Calculated properties

rhombohedral barium titanate, Ge substituting for O (Ge_O), site fraction 1/21; HSE06; calculated widest gap near the Fermi level: 1.744 eV; calculated gap between filled and empty levels: 1.744 eV; net spin moment of the cell: 2 μB; largest spin moment on one atom: 0.677 μB; vs experiment: undoped BaTiO3 (P4mm): band gap = 3.2 eV
monoclinic SiTeI (space group C2/m, No. 12), Se substituting for Te (Se_Te), 5.56% Se doping; HSE06+D3(BJ) (remark: doubtful: differences from other cells or methods may come from unequal k-meshes, smearings or other settings); calculated widest gap near the Fermi level: 1.766 eV; calculated gap between filled and empty levels: 1.766 eV
cinnabar (mercury sulfide) (space group P3_221, No. 154); r2SCAN+SOC; calculated widest gap near the Fermi level: 1.644 eV; calculated gap between filled and empty levels: 1.644 eV; vs experiment: band gap = 2.1 eV (red HgS)
tetragonal Cs2AgF5 (space group P4/mmm, No. 123), Ba substituting for Cs (Ba_Cs), 12.5% Ba doping; r2SCAN0 (remark: doubtful: a hybrid seldom loses a moment, so this one has probably kept a false state from its start); calculated widest gap near the Fermi level: 3.397 eV; calculated gap between filled and empty levels: 0.000 eV; net spin moment of the cell: 0.000 μB; largest spin moment on one atom: 0.000 μB
wolframite-type nickel molybdate, C substituting for O (C_O) (next to 2 Mo and 1 Ni), site fraction 1/32; HSE06 (remark: not the ground state); calculated widest gap near the Fermi level: 1.792 eV; calculated gap between filled and empty levels: 1.792 eV; net spin moment of the cell: 16 μB; largest spin moment on one atom: 1.746 μB; vs experiment: undoped NiMoO4 (P2/c): band gap = 1.7 eV (polycrystal, 295 K, optical reflectance edge)
monoclinic In5GaSb6 (space group Cm, No. 8); revPBE0; calculated widest gap near the Fermi level: 0.527 eV; calculated gap between filled and empty levels: 0.527 eV
anatase (titanium dioxide); vdW-DF2; calculated widest gap near the Fermi level: 2.115 eV; calculated gap between filled and empty levels: 2.115 eV; vs experiment: band gap = 3.3 eV (anatase, approximate value)
orthorhombic Ga2B3P5 (space group Imm2, No. 44), Sn substituting for P (Sn_P) (next to 1 B), site fraction 1/15; HSE06; calculated widest gap near the Fermi level: 0.249 eV; calculated gap between filled and empty levels: 0.000 eV
monoclinic SnSi2Ge3 (space group Cc, No. 9); LDA; calculated widest gap near the Fermi level: 0.441 eV; calculated gap between filled and empty levels: 0.441 eV
tetragonal LiSr2AgO4 (space group P4/mmm, No. 123), neutral vacancy on the O sublattice (V_O), supercell of 32 atoms; MS-PBEl; calculated widest gap near the Fermi level: 0.546 eV; calculated gap between filled and empty levels: 0.546 eV
monoclinic Tl5F3Br2 (space group C2/m, No. 12), O substituting for F (O_F) (4-fold site), site fraction 1/9; LDA; calculated widest gap near the Fermi level: 1.209 eV; calculated gap between filled and empty levels: 0.089 eV
monoclinic Ge2SSe (space group Cm, No. 8); HISS; calculated widest gap near the Fermi level: 0.563 eV; calculated gap between filled and empty levels: 0.563 eV; vs experiment: Ge2SSe (alloy, Pnma): band gap = 1.38 eV (polarised absorption and photoreflectance)
monoclinic CsTlIn2I4 (space group P2/m, No. 10), Rb substituting for Cs (Rb_Cs), site fraction 1/4; PBEsol; calculated widest gap near the Fermi level: 1.781 eV; calculated gap between filled and empty levels: 1.781 eV
trigonal Cd3Zn3SSe5 (space group P3m1, No. 156); r²SCAN; calculated widest gap near the Fermi level: 1.144 eV; calculated gap between filled and empty levels: 1.144 eV
rhombohedral BaSr8As6 (space group R-3, No. 148), Sb substituting for As (Sb_As), 16.7% Sb doping; r²SCAN; calculated widest gap near the Fermi level: 0.815 eV; calculated gap between filled and empty levels: 0.815 eV
triclinic CdHgZnSe3 (space group P1, No. 1); HSE06; calculated widest gap near the Fermi level: 1.134 eV; calculated gap between filled and empty levels: 1.134 eV
trigonal CsKSeF6 (space group P312, No. 149), neutral interstitial K (K_i), supercell of 27 atoms; PBEsol+D3; calculated widest gap near the Fermi level: 3.239 eV; calculated gap between filled and empty levels: 0.000 eV
trigonal Ga8Te5S3 (space group P3m1, No. 156); PBE0; calculated widest gap near the Fermi level: 1.301 eV; calculated gap between filled and empty levels: 1.301 eV
orthorhombic MgCd2HgSe4 (space group Pmm2, No. 25), Cl substituting for Se (Cl_Se) (next to 2 Cd and 2 Hg), site fraction 1/16; r²SCAN; calculated widest gap near the Fermi level: 1.048 eV; calculated gap between filled and empty levels: 0.000 eV
H-type lanthanum disilicate, neutral vacancy on the Si sublattice (V_Si) (site 1 of 4), supercell of 44 atoms; PBEsol+SOC; calculated widest gap near the Fermi level: 3.095 eV; calculated gap between filled and empty levels: 0.558 eV
monoclinic SrPb2Ti3O9 (space group Pm, No. 6), Nb substituting for Ti (Nb_Ti) (site 2 of 3), site fraction 1/6; PBEsol; calculated widest gap near the Fermi level: 1.923 eV; calculated gap between filled and empty levels: 0.000 eV
GdNbO4 (space group C2/c), Cd substituting for Nb, 1 in 4; HSE06; calculated widest gap near the Fermi level: 2.841 eV; calculated gap between filled and empty levels: 0.000 eV; net spin moment of the cell: 25 μB; largest spin moment on one atom: 6.851 μB; vs experiment: undoped GdNbO4 (monoclinic fergusonite, C2/c): band gap = 4.93 eV (powder, UV-vis diffuse reflectance)
Bi2Al4O9 (space group Pbam), Se substituting for O (site 2 of 4), 1 in 18; PBEsol; calculated widest gap near the Fermi level: 1.886 eV; calculated gap between filled and empty levels: 1.886 eV
rhombohedral MgAl10O16 (space group R3m, No. 160), N substituting for O (N_O) (site 1 of 8), site fraction 1/16; r2SCANh; calculated widest gap near the Fermi level: 4.115 eV; calculated gap between filled and empty levels: 1.796 eV; net spin moment of the cell: 1 μB; largest spin moment on one atom: 0.515 μB